C5H10F6N2O4S2 (P21/c): theory against experiment

Volume
- calculated, rVV10: 10.72 Å³/atom
- calculated, SevenNet-0+D3(BJ) (machine-learned potential): 10.43 Å³/atom
- expt.: 11.18 Å³/atom (133 K, diffraction)